Computed values

fcc cobalt metal | r2SCAN | C12: 176.9 GPa | C44: 170.1 GPa | maximum spin magnetic moment on a single atom: 1.944 Bohr magnetons [measured: C12 160 GPa (298 K), C44 92 GPa (298 K); Co (cubic close-packed (fcc), nanocrystalline, Fm-3m): ordered moment 1.8 μB (film, 21.6 nm, for Co, 300 K, SQUID magnetometry)]
nickel in Fm3̄m, #225 | LDA | C12: 209.2 GPa | C44: 160.4 GPa | maximum spin magnetic moment on a single atom: 0.601 Bohr magnetons [measured: C12 154.9 GPa (single crystal, 300 K), C44 122 GPa (fcc, single crystal), ordered moment 0.62 μB (for Ni, neutron scattering)]
austenite (elemental iron) | PBE (remark: not the ground state) | C12: 148.8 GPa | C44: 180.4 GPa | maximum spin magnetic moment on a single atom: 1.034 Bohr magnetons | Poisson's ratio (Hill): 0.231 | longitudinal acoustic velocity (polycrystalline average): 6.701 km/s | S-wave velocity of the polycrystalline material: 3.964 km/s [measured: C12 122 GPa (γ (fcc), single crystal, 1428 K, adiabatic, approximate), C44 77 GPa (γ (fcc), single crystal, 1428 K, adiabatic, approximate), ordered moment 0.7 μB (γ, for Fe, neutron diffraction); Fe (Im-3m): transverse speed of sound 3224 m/s (293 K, soft iron); Fe (phase not stated): longitudinal speed of sound 5950 m/s, or 5.95 km/s (polycrystal, 293 K, isotropic, unbounded solid); Fe (α): Poisson's ratio 0.29 (298 K, isotropic solid)]
VPtSi in F4̄3m, #216, same cell size and shape as VRuSi | PBEsol | C12: 215.1 GPa | C44: 74.84 GPa | maximum spin magnetic moment on a single atom: 0.947 Bohr magnetons | Poisson's ratio (Hill): 0.396 | longitudinal acoustic velocity (polycrystalline average): 5.518 km/s | S-wave velocity of the polycrystalline material: 2.288 km/s
Fe3Ge in Pm-3m | PBEsol | C12: 186.9 GPa | C44: 119.1 GPa | maximum spin magnetic moment on a single atom: 2.100 Bohr magnetons | Poisson's ratio (Hill): 0.342 | longitudinal acoustic velocity (polycrystalline average): 6.031 km/s | S-wave velocity of the polycrystalline material: 2.958 km/s [measured: ordered moment 2.2 μB (for Fe, magnetization and Mossbauer spectroscopy)]
MoCo₃ in Pm3̄m, #221 | PBEsol | C12: 209.4 GPa | C44: 190.6 GPa | maximum spin magnetic moment on a single atom: 0.205 Bohr magnetons | Poisson's ratio (Hill): 0.269 | longitudinal acoustic velocity (polycrystalline average): 6.982 km/s | S-wave velocity of the polycrystalline material: 3.924 km/s
rock-salt MnTe in Fm-3m | PBE (remark: not the ground state) | C12: 15.25 GPa | C44: 22.29 GPa | maximum spin magnetic moment on a single atom: 4.094 Bohr magnetons | Poisson's ratio (Hill): 0.228 | longitudinal acoustic velocity (polycrystalline average): 3.573 km/s | S-wave velocity of the polycrystalline material: 2.122 km/s [measured: MnTe (NiAs type, P63/mmc): ordered moment 5 μB (for Mn); MnTe (hexagonal, P63/mmc): longitudinal speed of sound 3.42 km/s (82 K, in 40 kOe magnetic field), transverse speed of sound 1.83 km/s (81 K, in 40 kOe magnetic field)]
YCu₂Er in Fm3̄m, #225, same cell size and shape as YCu₂In | PBEsol | C12: 98.28 GPa | C44: 60.02 GPa | maximum spin magnetic moment on a single atom: 2.546 Bohr magnetons | Poisson's ratio (Hill): 0.326 | longitudinal acoustic velocity (polycrystalline average): 4.489 km/s | S-wave velocity of the polycrystalline material: 2.280 km/s
TaCoW₂ in F4̄3m, #216 | PBEsol (remark: not the ground state) | C12: 212.4 GPa | C44: 115.0 GPa | maximum spin magnetic moment on a single atom: 1.215 Bohr magnetons | Poisson's ratio (Hill): 0.336 | longitudinal acoustic velocity (polycrystalline average): 4.811 km/s | S-wave velocity of the polycrystalline material: 2.391 km/s
L10 NiFe | PBEsol | C12: 45.37 GPa | C13: 163.9 GPa | C33: 337.0 GPa | C44: 143.2 GPa | maximum spin magnetic moment on a single atom: 2.533 Bohr magnetons | Poisson's ratio (Hill): 0.288 [measured: Fe0.5Ni0.5 (alloy, Fm-3m): ordered moment 2.54 μB (single crystal, for Fe, 300 K, disordered, neutron scattering)]
TiCo₂Al in P4/mmm, #123 | PBEsol | C12: 102.2 GPa | C13: 146.0 GPa | C33: 271.6 GPa | C44: 113.8 GPa | maximum spin magnetic moment on a single atom: 0.406 Bohr magnetons | Poisson's ratio (Hill): 0.287 [measured: TiCo2Al (Fm-3m): ordered moment 0.35 μB (for Co)]